Simulation summary

1. CaCdOTe (P63mc): r2SCAN mean atomic volume 23.8 Å³/atom
2. Pt2AgGa (P4/mmm): WC mean atomic volume 15.2 Å³/atom
3. YZn2GaAl (Imm2): MACE-MPA-0 (machine-learned potential) mean atomic volume 18.5 Å³/atom
4. AgZn5 (P-62m): LDA mean atomic volume 13.5 Å³/atom
5. CMo2 (P-3m1), +1.5% biaxial strain in the (10-10) plane: mBEEF mean atomic volume 12.5 Å³/atom
6. Y3CuIn2Al3 (P-62m): MS0 mean atomic volume 21.7 Å³/atom
7. CdN2F2 (C2/m): HSE06+D3(BJ) mean atomic volume 16.4 Å³/atom
8. Pb3Zn2Se2Te3 (Cm): MACE-MPA-0 (machine-learned potential) mean atomic volume 34.1 Å³/atom
9. ordered Sn0.25Ge0.75S0.5Se0.5 (R3m), (0001) biaxial strain, ε = -1.5%: r2SCAN (remark: doubtful: it relaxed to a cell whose proportions differ from the given one's by over 8%) mean atomic volume 24.2 Å³/atom
10. CaPtCN (P4/nmm): vdW-DF3-opt2 mean atomic volume 13.1 Å³/atom
11. K2PbBiSb (Ima2): PET-MAD-S 1.6 (machine-learned potential) mean atomic volume 43.7 Å³/atom
12. Ba3Sc3Ge2SbO14 (P321): r2SCAN mean atomic volume 15.6 Å³/atom
13. VGaO2 (R-3m): r2SCAN+D3(BJ) (remark: doubtful: the cells may be in different spin or electronic states, so their differences needn't come from the stated change) mean atomic volume 10.6 Å³/atom
14. WCrSi2C4 (P3m1): HSE06 mean atomic volume 11.2 Å³/atom
15. VB2 (R-3m): r2SCAN+rVV10 mean atomic volume 8.8 Å³/atom; vs observed: VB2 (P6/mmm): volume 7.93 Å³/atom (295 K, diffraction)
16. CuAl2-type Ta2Ni: EAM (force field) mean atomic volume 15.4 Å³/atom; vs observed: volume 15.55 Å³/atom (diffraction)